| crystal | space group | system | functional | volume [Å³ per atom] | measured |
|---|---|---|---|---|---|
| Be2 Hg1 S2 Te1 | P3m1 | - | GGA-PBEsol | 19.7 | - |
| As3 Ga1 Sn1 Zn1 | Imm2 | - | GGA-PBEsol | 24.3 | - |
| Hf5WCo4 | P4/mmm | - | GGA-PBEsol | 15.7 | - |
| ordered Cd0.6Zn0.4S0.2Te0.8 | Cm | - | r2SCAN meta-GGA | 30.3 | - |
| Cd2 Si1 | Fm-3m | - | PET-OMAD-S (machine-learned potential) | 21.5 | - |
| Ca1 O4 Sc2 | Pnma | - | rigid-ion Morse (force field) | 11.8 | volume = 12.20 Å³/atom (diffraction) |
| C2 Si1 Ti1 | R3m | - | vdW-DF-cx | 11.8 | - |
| ordered Mg0.5Cd0.5S | P4/mmm | at 6 GPa | r2SCAN meta-GGA | 18.0 | - |
| LiScNiSi | F-43m | - | HSE06 hybrid DFT | 13.1 | - |
| TiPt3Au2 | Cmmm | - | HISS | 15.7 | - |
| Bi12 O20 Ti1 | I23 | - | HSE06 hybrid DFT | 16.2 | volume = 16.09 Å³/atom (293 K, diffraction) |
| Ag1 Au1 Na2 Te2 | P-6m2 | - | r2SCAN meta-GGA | 26.6 | - |
| Se2 Si1 | P2_1/c | - | HSE06 hybrid DFT | 27.1 | Se2 Si1 (Ibam): volume = 28.25 Å³/atom (diffraction) |
| ordered La4YSbSe0.5S1.5 | C2/m | - | r2SCAN meta-GGA | 30.5 | - |
| SrMg3PbN4 | Cm | +1.5% uniaxial strain along [001] | GGA-PBEsol | 14.7 | - |
| C1 Ga1 Nb2 | R3m | - | r2SCAN meta-GGA | 14.4 | - |
| Zr3Si5C8 | P3m1 | - | GGA-PBEsol | 12.4 | - |
| Nb3W2Mo4 | P-3m1 | - | HSE06 hybrid DFT | 16.2 | - |
| AgCuCoSn | Pmmm | - | HSE06 hybrid DFT | 14.9 | - |
| Ag1 H6 Mn1 Na1 | F-43m | - | WC | 8.8 | - |
| MoW3NiSi7 | Pmm2 | - | GGA-PBEsol | 15.0 | - |
| Al4 Ga1 Si1 Y2 | Amm2 | (001) biaxial strain, ε = +1.5% | HSE06 hybrid DFT | 19.2 | - |
| Al2 Pt1 Rh1 | P4/mmm | - | r2SCAN meta-GGA | 13.8 | - |
| Sn3Si4Ge7 | R3m | R3m order with 14% unlike pairs | PET-OMat-S (machine-learned potential) | 25.2 | - |